First-principles data

- wurtzite MgTe: r²SCAN+rVV10 average linear thermal expansivity at T = 300 K 4.9 10⁻⁶/K, mean αL (300–1000 K) 5.6 10⁻⁶/K, αL (full QHA, 300 K) 5.1 10⁻⁶/K, average Gruneisen parameter at 300 K 0.49, thermal pressure coefficient at 300 K 0.56 MPa/K, relative volume increase due to zero-point motion 0.43 % of volume
- alpha-rhombohedral B: r²SCAN average linear thermal expansivity at T = 300 K 3.6 10⁻⁶/K, mean αL (300–1000 K) 6.4 10⁻⁶/K, αL (full QHA, 300 K) 3.6 10⁻⁶/K, average Gruneisen parameter at 300 K 0.89, thermal pressure coefficient at 300 K 2.2 MPa/K, relative volume increase due to zero-point motion 1.28 % of volume; vs lab value: B (β, R-3m): linear thermal expansion coefficient = 5 10⁻⁶/K (273 to 373 K), Grüneisen parameter = 1 (high-temperature limit, thermal expansion data)
- YBO₃ [Cmcm]: r²SCAN average linear thermal expansivity at T = 300 K 6.7 10⁻⁶/K, mean αL (300–1000 K) 8.3 10⁻⁶/K, αL (full QHA, 300 K) 6.9 10⁻⁶/K, average Gruneisen parameter at 300 K 1.42, thermal pressure coefficient at 300 K 3.4 MPa/K, relative volume increase due to zero-point motion 0.82 % of volume
- Bi₂Si₃O₉ [P6₃/m]: r²SCAN average linear thermal expansivity at T = 300 K 5.9 10⁻⁶/K, mean αL (300–1000 K) 6.9 10⁻⁶/K, αL (full QHA, 300 K) 6.1 10⁻⁶/K, average Gruneisen parameter at 300 K 0.48, thermal pressure coefficient at 300 K 0.97 MPa/K, relative volume increase due to zero-point motion 0.56 % of volume
- Nb₂SnC MAX phase: r²SCAN average linear thermal expansivity at T = 300 K 7.6 10⁻⁶/K, mean αL (300–1000 K) 8.3 10⁻⁶/K, αL (full QHA, 300 K) 8.0 10⁻⁶/K, average Gruneisen parameter at 300 K 1.70, thermal pressure coefficient at 300 K 3.8 MPa/K, relative volume increase due to zero-point motion 0.43 % of volume; vs lab value: linear thermal expansion coefficient = 7.8 10⁻⁶/K (211 MAX phase, polycrystal, dilatometry)
- VS [P6₃/mmc]: r²SCAN average linear thermal expansivity at T = 300 K 10.1 10⁻⁶/K, mean αL (300–1000 K) 11.1 10⁻⁶/K, αL (full QHA, 300 K) 10.5 10⁻⁶/K, average Gruneisen parameter at 300 K 1.22, thermal pressure coefficient at 300 K 2.8 MPa/K, relative volume increase due to zero-point motion 0.65 % of volume
- W3MoSe8 [P-6m2]: r²SCAN+rVV10 average linear thermal expansivity at T = 300 K 7.7 10⁻⁶/K, mean αL (300–1000 K) 8.0 10⁻⁶/K, αL (full QHA, 300 K) 8.1 10⁻⁶/K, average Gruneisen parameter at 300 K 0.48, thermal pressure coefficient at 300 K 0.88 MPa/K, relative volume increase due to zero-point motion 0.27 % of volume
- LaRu3B2 [P6/mmm]: r²SCAN average linear thermal expansivity at T = 300 K 9.1 10⁻⁶/K, mean αL (300–1000 K) 10.2 10⁻⁶/K, αL (full QHA, 300 K) 9.8 10⁻⁶/K, electronic part of the thermal expansion 0.1 10⁻⁶/K, average Gruneisen parameter at 300 K 2.22, thermal pressure coefficient at 300 K 5.9 MPa/K
- CaIr₂Ge₂ [I4/mmm]: r²SCAN average linear thermal expansivity at T = 300 K 9.5 10⁻⁶/K, mean αL (300–1000 K) 9.9 10⁻⁶/K, αL (full QHA, 300 K) 10.1 10⁻⁶/K, average Gruneisen parameter at 300 K 1.65, thermal pressure coefficient at 300 K 3.6 MPa/K, relative volume increase due to zero-point motion 0.36 % of volume
- Gd₂Mo₂O₇ [I4₁/a]: r²SCAN+U average linear thermal expansivity at T = 300 K 9.2 10⁻⁶/K, mean αL (300–1000 K) 10.3 10⁻⁶/K, αL (full QHA, 300 K) 9.9 10⁻⁶/K, average Gruneisen parameter at 300 K 2.03, thermal pressure coefficient at 300 K 5.2 MPa/K, relative volume increase due to zero-point motion 0.61 % of volume
- 3R-MoSeS [R3m]: r²SCAN+rVV10 average linear thermal expansivity at T = 300 K 7.7 10⁻⁶/K, mean αL (300–1000 K) 8.2 10⁻⁶/K, αL (full QHA, 300 K) 8.1 10⁻⁶/K, average Gruneisen parameter at 300 K 0.46, thermal pressure coefficient at 300 K 0.87 MPa/K, relative volume increase due to zero-point motion 0.35 % of volume
- ordered In₀.₂₅Al₀.₇₅P [P4̄3m]: r²SCAN average linear thermal expansivity at T = 300 K 3.9 10⁻⁶/K, mean αL (300–1000 K) 4.9 10⁻⁶/K, αL (full QHA, 300 K) 4.0 10⁻⁶/K, average Gruneisen parameter at 300 K 0.61, thermal pressure coefficient at 300 K 0.98 MPa/K, relative volume increase due to zero-point motion 0.48 % of volume
- Ru₃Sn₇ [Im3̄m]: r²SCAN average linear thermal expansivity at T = 300 K 10.0 10⁻⁶/K, mean αL (300–1000 K) 10.3 10⁻⁶/K, αL (full QHA, 300 K) 10.6 10⁻⁶/K, average Gruneisen parameter at 300 K 1.83, thermal pressure coefficient at 300 K 3.5 MPa/K, relative volume increase due to zero-point motion 0.31 % of volume
- monoclinic Gd₂MoO₆: r²SCAN average linear thermal expansivity at T = 300 K 9.9 10⁻⁶/K, mean αL (300–1000 K) 10.9 10⁻⁶/K, αL (full QHA, 300 K) 10.5 10⁻⁶/K, average Gruneisen parameter at 300 K 1.40, thermal pressure coefficient at 300 K 3.4 MPa/K, relative volume increase due to zero-point motion 0.61 % of volume
- MnP-type PdGe: r²SCAN average linear thermal expansivity at T = 300 K 12.4 10⁻⁶/K, αL (full QHA, 300 K) 13.4 10⁻⁶/K, electronic part of the thermal expansion 0.1 10⁻⁶/K, average Gruneisen parameter at 300 K 2.00, thermal pressure coefficient at 300 K 4.9 MPa/K, relative volume increase due to zero-point motion 0.41 % of volume
- Hf₆Pt₇Al₁₆ [Fm3̄m]: r²SCAN average linear thermal expansivity at T = 300 K 8.9 10⁻⁶/K, mean αL (300–1000 K) 9.5 10⁻⁶/K, αL (full QHA, 300 K) 9.3 10⁻⁶/K, average Gruneisen parameter at 300 K 1.79, thermal pressure coefficient at 300 K 4.2 MPa/K, relative volume increase due to zero-point motion 0.44 % of volume
- GdVO4 [I41/a]: r²SCAN average linear thermal expansivity at T = 300 K 6.8 10⁻⁶/K, mean αL (300–1000 K) 7.9 10⁻⁶/K, αL (full QHA, 300 K) 7.0 10⁻⁶/K, average Gruneisen parameter at 300 K 1.19, thermal pressure coefficient at 300 K 3.0 MPa/K, relative volume increase due to zero-point motion 0.58 % of volume; vs lab value: GdVO4 (I41/amd): linear thermal expansion coefficient = 6.06 10⁻⁶/K (303 to 1173 K, high-temperature powder XRD)
- MgZnSi₂P₄ [I4̄]: r²SCAN average linear thermal expansivity at T = 300 K 4.8 10⁻⁶/K, mean αL (300–1000 K) 5.9 10⁻⁶/K, αL (full QHA, 300 K) 4.9 10⁻⁶/K, average Gruneisen parameter at 300 K 0.70, thermal pressure coefficient at 300 K 1.2 MPa/K, relative volume increase due to zero-point motion 0.54 % of volume
- TiRu3O8 [Immm]: r²SCAN average linear thermal expansivity at T = 300 K 4.8 10⁻⁶/K, mean αL (300–1000 K) 6.1 10⁻⁶/K, αL (full QHA, 300 K) 4.9 10⁻⁶/K, average Gruneisen parameter at 300 K 1.21, thermal pressure coefficient at 300 K 3.5 MPa/K, relative volume increase due to zero-point motion 0.65 % of volume
- LaCu₂ [P6/mmm]: r²SCAN average linear thermal expansivity at T = 300 K 12.2 10⁻⁶/K, mean αL (300–1000 K) 12.6 10⁻⁶/K, αL (full QHA, 300 K) 13.1 10⁻⁶/K, electronic part of the thermal expansion 0.1 10⁻⁶/K, average Gruneisen parameter at 300 K 1.28, thermal pressure coefficient at 300 K 2.5 MPa/K
- SrRu4Sb12 [Im-3]: r²SCAN average linear thermal expansivity at T = 300 K 9.1 10⁻⁶/K, mean αL (300–1000 K) 9.6 10⁻⁶/K, αL (full QHA, 300 K) 9.6 10⁻⁶/K, electronic part of the thermal expansion 0.2 10⁻⁶/K, average Gruneisen parameter at 300 K 1.61, thermal pressure coefficient at 300 K 2.7 MPa/K
- L10 NiCu: r²SCAN average linear thermal expansivity at T = 300 K 13.0 10⁻⁶/K, mean αL (300–1000 K) 14.0 10⁻⁶/K, αL (full QHA, 300 K) 14.0 10⁻⁶/K, electronic part of the thermal expansion 0.3 10⁻⁶/K, average Gruneisen parameter at 300 K 2.00, thermal pressure coefficient at 300 K 7.2 MPa/K
- TiW₇ [Im3̄m]: r²SCAN average linear thermal expansivity at T = 300 K 4.7 10⁻⁶/K, mean αL (300–1000 K) 5.0 10⁻⁶/K, αL (full QHA, 300 K) 4.8 10⁻⁶/K, electronic part of the thermal expansion 0.1 10⁻⁶/K, average Gruneisen parameter at 300 K 1.64, thermal pressure coefficient at 300 K 4.1 MPa/K
- inverse perovskite Ti₃InN: r²SCAN average linear thermal expansivity at T = 300 K 5.3 10⁻⁶/K, mean αL (300–1000 K) 5.8 10⁻⁶/K, αL (full QHA, 300 K) 5.4 10⁻⁶/K, electronic part of the thermal expansion -0.3 10⁻⁶/K, average Gruneisen parameter at 300 K 0.94, thermal pressure coefficient at 300 K 2.3 MPa/K
- ZnAlON [Pmc2₁]: r²SCAN average linear thermal expansivity at T = 300 K 5.0 10⁻⁶/K, mean αL (300–1000 K) 6.7 10⁻⁶/K, αL (full QHA, 300 K) 5.1 10⁻⁶/K, average Gruneisen parameter at 300 K 0.96, thermal pressure coefficient at 300 K 2.5 MPa/K, relative volume increase due to zero-point motion 0.77 % of volume
- zinc-blende SiC: r²SCAN average linear thermal expansivity at T = 300 K 2.5 10⁻⁶/K, mean αL (300–1000 K) 4.3 10⁻⁶/K, αL (full QHA, 300 K) 2.5 10⁻⁶/K, average Gruneisen parameter at 300 K 0.77, thermal pressure coefficient at 300 K 1.6 MPa/K, relative volume increase due to zero-point motion 0.81 % of volume; vs lab value: linear thermal expansion coefficient = 4.8 10⁻⁶/K (beta, ceramic, 298 to 1273 K, sintered with B and C, near full density); SiC (phase not stated): Grüneisen parameter = 0.76 (high-temperature value, thermal expansion)